Calculated properties

Ba3P2O8 (R-3m)
functional: r2SCAN meta-GGA
volume: 15 Å³/atom
experiment: volume 14.54 Å³/atom (diffraction)

TiNiCuAl (P-6m2)
functional: r2SCAN meta-GGA
density of states within about 0.2 eV of the Fermi level: 0.596 states/eV per atom

Ta3Zr3CN2 (P3m1)
functional: r2SCAN meta-GGA
phonon-limited resistivity at 300 K: 64 μΩ cm

V2GeN (P63/mmc)
functional: HSE06 hybrid DFT
formation energy: -0.8 eV/atom

BaSr3O4 (Pm-3m, cubic), (001)-plane biaxial strain: -2%
functional: r2SCAN meta-GGA
volume: 18 Å³/atom

Ca2S3O3 (C2, monoclinic)
functional: r²SCAN+D3(BJ)-ATM
mean electron effective mass: 0.67 m_e

NbSiAs (P4/nmm), -1% biaxial strain in the (110) plane
functional: SG4
volume: 15 Å³/atom
experiment: unstrained NbSiAs (P4/nmm): volume 16.04 Å³/atom (diffraction)

Mg2LaNbO6 (R3)
functional: MACE-MPA-0 (machine-learned potential)
remark: without LO-TO splitting
highest zone-center phonon frequency: 662 cm-1